Task: estimate the r²SCAN, from the optical spectrum result for Pt2Nb (Immm) (wavelength: 633, thickness: 10).
Answer: free-carrier plasma frequency ωp 6.35 eV

Task: estimate the rev-vdW-DF2 result for SbAsO4 (P21/m).
Answer: theoretical density 4.81 g/cc and E_hull (compound itself excluded from the hull) 2 meV per atom

Task: estimate the r2SCAN result for Hf3P (I-4).
Answer: magnetization M 0.00 μ_B/atom

Q: What does r²SCAN+rVV10 give for GaMg2N (P63/mmc)?
A: The mean atomic volume is 15.3 Å³ per atom.

Q: What does the Bethe-Salpeter equation (on r²SCAN's bands) give for Ca3O4H2 (P63mc)?
A: The lowest singlet exciton binding energy from the Bethe–Salpeter equation is 0.671 eV, the E(first bright exciton) − E(S1) is 26 meV, the offset above S1 of the lowest singlet exciton that is not optically dark is 26 meV, the total oscillator strength f_tot of the first bright exciton is 7.06 per nm³, the oscillator strength of the first bright exciton along its strongest polarization direction is 10.6 per nm³ and the exciton singlet–triplet splitting is 84.6 meV.

Task: estimate the r2SCAN result for Ru3AlC (Pm-3m).
Answer: planar-surface αs 49 %, quasi-static Q_LSPR (−ε1/ε2) at 450 nm 0.06, R at 450 nm 59 % and absolute reflectance anisotropy between polarizations at 450 nm 0 points

Task: estimate the r2SCAN result for hexagonal zirconium monophosphide.
Answer: theoretical density 5.42 g/cc, E_hull (compound itself excluded from the hull) -266 meV per atom, cohesive energy Ec 6.10 eV atom⁻¹ and density of states at the Fermi level 0.31 per eV per atom
In experiments on ZrP (P63/mmc), the density is 5.57 g/cm³ (β, X-ray).

Q: What does HSE06 give for CoRaNaH6 (F-43m)?
A: The computed band gap Eg is 4.40 eV.

Task: estimate the r²SCAN+rVV10 result for BiHF6 (P-1).
Answer: highest Bi-209 NQR transition frequency 124.8 MHz

Task: estimate the TASK result for YAg3C6N6 (R-3m).
Answer: computed band gap Eg 4.76 eV

Task: estimate the HSE06 result for Th2CeO4Se2 (I4mm).
Answer: computed band gap Eg 0.87 eV

Task: estimate the PET-OMAD result for PbIrNb (F-43m).
Answer: thermal pressure coefficient at 300 K from a machine-learning potential 3.64 MPa/K

Q: What does PBEsol give for Ga3Ni2 (P-3m1)?
A: The ρel-ph (T = 300 K, lowest-resistivity direction) is 6.51 μΩ·cm, the maximum-to-minimum directional resistivity ratio is 1.47, the Ziman resistivity ρe-ph at T = 77 K is 1.01 μΩ·cm, the temperature coefficient of the phonon-limited resistivity at 300 K is 0.368 % per K, the τ_Drude(300 K) is 22.3 fs and the PBEsol plasma energy is 5.49 eV.

Task: estimate the anisotropic Eliashberg theory in PBEsol result for Ti3Si (Pm-3n).
Answer: superconducting critical temperature Tc (anisotropic Migdal–Eliashberg) 19.2 K

Q: What does r²SCAN+rVV10 give for Al6CuCoTe2 (P4mm)?
A: The magnetization M is 0.00 μ_B/atom.

Q: What does Boltzmann equation in PET-MAD, on a structure that the potential relaxed and DFT didn't give for InBiO4 (Cmmm) (temperature: 300)?
A: The mean lattice thermal conductivity κL at 300 K (BTE, machine learning potential) is 18.71 W/(m K), the lattice contribution to the thermal conductivity at 300 K, maximum over all directions (Boltzmann transport, machine-learnt potential) is 26.01 W/(m K), the lowest directional lattice thermal conductivity at 300 K from the Boltzmann transport equation with a machine-learning interatomic potential is 11.78 W/(m K), the max/min LTC anisotropy at 300 K (MLIP-BTE) is 2.21, the orientation-averaged phonon thermal conductivity at 300 K excluding phonon-isotope scattering (BTE with MLIP force constants) is 18.74 W/(m K) and the mode-averaged relative phonon linewidth ⟨Γ/ω⟩ (MLFF + BTE, 300 K) is 1.2 %.

Task: estimate the r²SCAN+D4, averaged at 300 K result for NbHfHS4 (P63/mmc).
Answer: mean hole effective mass mh* 0.46 m_0

Task: estimate the r²SCAN+rVV10 result for GaHgAgSe3 (C2221).
Answer: effective mass of electrons 0.14 m_0

Task: estimate the r2SCAN result for ScOBr (Pmmn).
Answer: mean atomic volume 21.0 Å³ per atom
In the lab, it shows a volume of 20.36 Å³/atom (293 K, diffraction).

Task: estimate the the Bethe-Salpeter equation (on r²SCAN's bands, from G0W0's gap) result for elpasolite InNaCs2Br6.
Answer: computed first bright exciton energy (based on the G0W0 gap) 4.25 eV

Task: estimate the r2SCAN result for Sn2Pt3Nb2Sb (Imm2).
Answer: mean atomic volume 22.5 Å³ per atom

Q: What does Boltzmann equation in PET-MAD, on a structure that the potential relaxed and DFT didn't give for KReO4 (potassium tetraoxorhenate(VII)) (I41/a) (temperature: 300)?
A: The off-diagonal share of the lattice thermal conductivity at 300 K in an MLIP-based BTE calculation is 22 %, the 4-phonon scattering normalised by total scattering for heat-transporting modes at 300 K (phonon Boltzmann equation, MLFF) is 19 % and the MFP below which phonons contribute 50% of κ_lat at 300 K (ML potential, BTE) is 9.7 nm.

Q: What does r²SCAN, fully quasi-harmonic give for Al2CaSb2O7 (R32)?
A: The r2SCAN full-QHA average linear CTE at 300 K is 6.4 ppm/°C.

Task: estimate the r²SCAN, at 300 K with vibrations result for Zn5I2O12 (zinc orthoperiodate) (R-3).
Answer: V(300 K) from r2SCAN with phonon contributions 10.83 Å³ per atom

Task: estimate the vdW-DF-cx result for RbBi (P4/mmm).
Answer: magnetization M 0.00 μ_B/atom

Q: What does linear response in PBEsol give for Sn6YCa (Fm-3m)?
A: The λ is 0.73.

Task: estimate the r²SCAN+rVV10 result for NaBa3Cl7 (P63).
Answer: theoretical density 3.47 g/cc, E_hull (compound itself excluded from the hull) 62 meV per atom and cohesive energy Ec 4.35 eV atom⁻¹

Task: estimate the r2SCAN result for SbSiTe3 (R-3).
Answer: hole effective mass in the heaviest direction 0.63 m_0, VB1–VB2 splitting at the VBM 1.24 eV, smallest splitting between the lowest and next conduction bands near the conduction band minimum 0.42 eV, minimum splitting between the top two valence bands near the VBM 1.10 eV and conduction-band complexity factor from r2SCAN 1.0

Q: What does r2SCAN give for Ca4BN3H2 (R-3m)?
A: The computed min. direct gap is 2.59 eV.

Task: estimate the r2SCAN result for rhombohedral trilead bis(orthophosphate).
Answer: electronic contribution to the dielectric constant 4.34

Q: What does r2SCAN give for Sn2AgLa (P4/mmm)?
A: The net transport spin polarization along the majority-spin direction is 0.0 %.

Q: What does PBE give for RuReW5Ta3 (P4mm)?
A: The mean atomic volume is 16.4 Å³ per atom.